Formula & Symmetry & System & Theory & Remark & Result & expt. \\
\hline
Au3 Ca2 Ga5 & Ibam, orthorhombic & - & DFT (r2SCAN) & - & total magnetic moment per atom 0.00 μ_B/atom & - \\
Cu2ZnSiTeSe3 & Cm & (001) surface & DFT (r2SCAN) & - & γ$_{surf}$ 0.37 J/m2 & - \\
ordered Mg$_{0.5}$Zn$_{0.5}$S & P$\bar{4}$m2, tetragonal & - & the study of doping limits (r²SCAN, against HSE06's band edges) & - & n-type doping limit below the conduction band minimum 0.02 eV; p-type Fermi-level pinning energy above the valence-band maximum 0.19 eV; larger of the doping-limit offsets E$_{C}$ − E$_{lim}$(n) and E$_{lim}$(p) − E$_{V}$ 0.19 eV & - \\
WZn7Ge8As12P4 & P1 & - & DFT (r2SCAN) & - & calculated E$_{gap}$ 0.13 eV & - \\
Al1 Fe2 Pt3 & P4/mmm, tetragonal & (103) surface plane, slab: large & learned potential, on a structure that it relaxed and DFT didn't & - & O adsorption energy from a machine-learned potential (geometry optimized with that potential, not DFT) -0.584 eV & - \\
Zr4Ta2C5 & C2/m & - & r²SCAN, for its lowest face & - & surface energy 1.90 J/m2; work function Φ 3.43 eV & - \\
La24ScTi7O48 & Cm & - & r²SCAN+U & - & volumetric mass density 5.76 g/cm^3; energy relative to competing phases 73 meV atom⁻¹ & - \\
orthorhombic HoFeO$_{3}$ & - & - & r²SCAN+U & 4f moments left out & maximum local moment m$_{max}$ 3.93 μ_B; magnetisation μ$_{0M}$ 0.00 T; energy of the lowest non-ferromagnetic order relative to the ferromagnetic state -205 meV per magnetic atom & ordered moment = 7.5 μB (for Ho, 1.25 K, neutron powder diffraction), saturation magnetisation = 0.0091 T (orthoferrite, weak net moment) \\
cubic SrTiO$_{3}$ & Pm$\bar{3}$m, cubic & - & a search for hops corrected in HSE06 (with a learned potential, which alone relaxed some or all structures) & - & copper interstitial migration energy along the most favorable pathway (HSE06) 1.242 eV & - \\
ScAl2 & Cmmm & - & DFT (r2SCAN) & - & calculated E$_{gap}$ 0.00 eV & ScAl2 (C15 (Cu2Mg type), Fd-3m): band gap = 0 eV (a metal, no gap) \\
Bi3 In1 O6 & R$\bar{3}$, rhombohedral & Cl interstitial & the study of a defect (r²SCAN, against HSE06's band edges) & - & defect formation energy E$_{f}$ (E$_{F}$ at midgap, most favorable chemical potentials) 1.94 eV; formation energy of the interstitial with the Fermi level at midgap, referenced to the pure element 0.19 eV & - \\
Ga1 O6 Sr2 Ta1 & I4/m, tetragonal & - & DFT (r2SCAN) & - & ΔH$_{f}$ -3.05 eV atom⁻¹ & - \\
chalcopyrite LiGaTe$_{2}$ & - & - & hybrid DFT (HSE06) & - & calculated minimum direct energy gap 2.64 eV & band gap = 2.41 eV \\
Al8 C7 Zr1 & R$\bar{3}$m, rhombohedral & (0001) surface plane & DFT (r2SCAN) & - & γ$_{surf}$ 1.20 J/m2 & - \\
N3 Sn2 Ti5 & R$\bar{3}$m, rhombohedral & (01$\bar{1}$2) surface plane & DFT (r2SCAN) & - & γ$_{surf}$ 1.30 J/m2 & - \\
B1 Se1 Ta1 & R$\bar{3}$m, rhombohedral & - & optB86b-vdW & - & total magnetic moment per atom 0.00 μ_B/atom & - \\
Ba7 O48 Ta16 Ti1 & P$\bar{3}$1m, trigonal & - & r²SCANh & the magnetic order is undecided & total magnetic moment per atom 0.03 μ_B/atom & - \\
Cu1 Hf1 Si2 & P4/nmm, tetragonal & start: r²SCAN & G₀W₀@r²SCAN & - & G0W0 quasiparticle weight at the Fermi level (r2SCAN starting point) 0.73; band narrowing at E$_{F}$ from r2SCAN to G0W0 3 %; occupied quasiparticle bandwidth from one-shot GW on r2SCAN 12.09 eV & - \\
Sr4TiSn5O16 & Cm & - & r²SCANh & - & ΔH$_{f}$ -2.37 eV atom⁻¹ & - \\
C3 N6 Sm2 & C2/m, monoclinic & - & r²SCAN+rVV10 & - & average volume per atom 13.4 A^3/atom & - \\
Mg3 Pt2 Sc3 & P4/mmm, tetragonal & (001) surface plane & DFT (r2SCAN) & - & γ$_{surf}$ 0.81 J/m2 & - \\
Al31 As24 Os1 Sb8 & Cm, monoclinic & - & r²SCAN+rVV10 & - & maximum local moment m$_{max}$ 0.37 μ_B; magnetisation μ$_{0M}$ 0.00 T; energy of the lowest non-ferromagnetic order relative to the ferromagnetic state -6 meV per magnetic atom & - \\
In4 Pt1 Sr1 & Cmcm, orthorhombic & - & DFT (r2SCAN) & - & ΔH$_{f}$ -0.62 eV atom⁻¹ & - \\
Ge1 Na2 Se3 & P2$_{1}$/c, monoclinic & (11$\bar{1}$) surface plane & r²SCAN+rVV10 & - & γ$_{surf}$ 0.38 J/m2 & - \\
Cu28 La3 O48 Sc1 & R3, rhombohedral & - & r²SCAN+U & - & maximum local moment m$_{max}$ 0.85 μ_B; magnetisation μ$_{0M}$ 0.00 T & - \\
Nd6 O12 Os1 & R$\bar{3}$, rhombohedral & - & DFT (r2SCAN) & 4f moments left out; the magnetic order is undecided & total magnetic moment per atom 0.11 μ_B/atom & - \\
Gd3 Lu1 Mo6 O24 & P1, triclinic & - & DFT (r2SCAN) & - & bulk modulus B 70 GPa & - \\
Hf2 N1 Zr1 & C2/c, monoclinic & (100) surface plane & DFT (r2SCAN) & - & work function 3.66 eV & - \\
As3 Rb1 Sn3 & Pnma, orthorhombic & - & r²SCAN+rVV10 & - & degree of elongation of the equilibrium particle shape 1.108; equilibrium morphology flatness 1.66; area fraction of the dominant facet family in the Wulff shape 29 %; weighted surface energy γ̄ (Wulff shape) 0.51 J/m2; E$_{f}$ of a 5 nm nanoparticle -0.201 eV atom⁻¹; Wulff crystal sphericity 0.89 & - \\
rhombohedral Sb & - & - & r²SCAN+rVV10 & - & shear modulus G 27 GPa; elastic modulus 66 GPa & shear modulus = 20.6 GPa, Young's modulus = 78 GPa (293 K) \\
Nb8 Rh1 & R$\bar{3}$, rhombohedral & (3$\bar{1}$$\bar{2}$1) surface plane & DFT (r2SCAN) & - & γ$_{surf}$ 2.56 J/m2 & - \\
Ba2 Co1 O5 Y1 & P2$_{1}$/c, monoclinic & - & r²SCAN+U & - & total magnetic moment per atom 0.00 μ_B/atom & - \\